Calculations on Cd₄SSe₂Te in Pm, No. 6 with LDA yield a computed lowest direct band-gap energy E_dir of 0.174 eV.
With SCAN, we obtain for NiAs-type BaO in P63/mmc a computed lowest direct band-gap energy E_dir of 2.912 eV. When BaO (NaCl type, Fm-3m) is measured, the smallest direct gap is 3.98 eV (single crystal, 2 K, direct gap at X point).
With HSE06, we obtain for β-molybdenum disilicide in P6₂22, No. 180 ((101̄0) in-plane biaxial strain of -1.2%) a computed lowest direct band-gap energy E_dir of 1.043 eV, an E_strained − E_unstrained of 6.672 meV per atom and a mean in-plane stress σ_∥ (positive = tensile) of -6.904 GPa.
With HSEsol, we obtain for Ge5SSe3Te in R3m (-0.5% biaxial strain in the (0001) plane) a computed lowest direct band-gap energy E_dir of 0.634 eV.
Calculations on As₂BrHSr₄ in R3̄m, No. 166 with HSE06 yield a computed lowest direct band-gap energy E_dir of 2.329 eV.
With rev-vdW-DF2, we obtain for PtN2O2 in R-3m (at 3 GPa) a computed lowest direct band-gap energy E_dir of 2.311 eV.
With B3LYP, we obtain for Mg2C in Fm-3m (+1.5% biaxial strain in the (110) plane) a computed lowest direct band-gap energy E_dir of 2.645 eV.
Calculations on Al₂NP in Pmn2₁, No. 31 with HISS yield a computed lowest direct band-gap energy E_dir of 1.579 eV.
With WC, we obtain for β-NOTa in P2₁/c, No. 14 a computed lowest direct band-gap energy E_dir of 2.148 eV. When NOTa (P21/c) is measured, the smallest direct gap is 2.67 eV (powder, optical).
With rMS-RPBEl, we obtain for Cd₂InNaS₂Se₂ in Fmm2, No. 42 a computed lowest direct band-gap energy E_dir of 1.555 eV.
With HSE06+D3(BJ), we obtain for 3R-tungsten disulphide ((0001) in-plane biaxial strain of +3%) a computed lowest direct band-gap energy E_dir of 1.911 eV. In the lab, unstrained WS2 (3R, R3m) shows a smallest direct gap of 2.06 eV (77 K, A exciton transition energy, exciton binding not added).
Calculations on CdS₅Zn₄ in R3m, No. 160 ([0001], [112̄0] shear strain component = +5.4%) with r²SCAN yield a computed lowest direct band-gap energy E_dir of 2.081 eV. When CdS5Zn4 (alloy, F-43m) is measured, the band gap is 3.25 eV (film, 190 nm, optical absorption).
With vdW-DF3-opt1, we obtain for LiNa₂O₄P in I4̄2m, No. 121 a computed lowest direct band-gap energy E_dir of 4.553 eV.
With evGW0@r2SCAN, we obtain for K4IClBr2 in I-4 (+2.25% biaxial strain in the (001) plane) a computed lowest direct band-gap energy E_dir of 7.176 eV.
With TASK, we obtain for ScInN2 in R3m (-0.75% uniaxial strain along [0001]) a computed lowest direct band-gap energy E_dir of 2.209 eV.
Calculations on Cl₃H₄NPb in R3, No. 146 with r2SCAN+SOC yield a computed lowest direct band-gap energy E_dir of 2.181 eV.